First-principles data

## CaSrO4 (I422), +3% uniaxial strain along [001]
r2SCAN results
remark: without LO-TO splitting
highest zone-center phonon frequency: 866 cm-1

## ordered RuCo₂In₀.₅Al₀.₅ (R3̄m)
MACE-MPA-0 (machine-learned potential) results
remark: without LO-TO splitting
highest zone-center phonon frequency: 325 cm-1

## Mn3Fe3Sn2N2 (P-4m2)
PBE results
volume: 12 Å³/atom

## Cu₂CaSi₂ (I4/mmm), at a pressure of 6 GPa
BLYP results
density of states within about 0.2 eV of the Fermi level: 0.287 states/eV per atom

## L12 SnPt₃ (Pm3̄m)
AM05 results
density of states within about 0.2 eV of the Fermi level: 0.311 states/eV per atom
mean Fermi velocity: 2.995 10⁵ m/s

## BaSrTi2O6 (P4mm), -1.6% biaxial strain in the (001) plane
PBE0+D3(BJ)-ATM results
calculated smallest direct gap: 4.174 eV
lab value: BaSrTi2O6 (alloy, Pm-3m): smallest direct gap = 3.96 eV (film, optical transmittance)

## Ta6MnCoC8 (C2/m), +1% biaxial strain in the (100) plane
PBEsol results
longest distance from Co to its first shell of neighbours: 2.066 Å
strain normal to the (100) plane: -0.910 %

## ZnAg (P4/mmm)
RPBE results
volume: 17 Å³/atom
lab value: ZnAg (Pm-3m): volume = 15.72 Å³/atom (diffraction)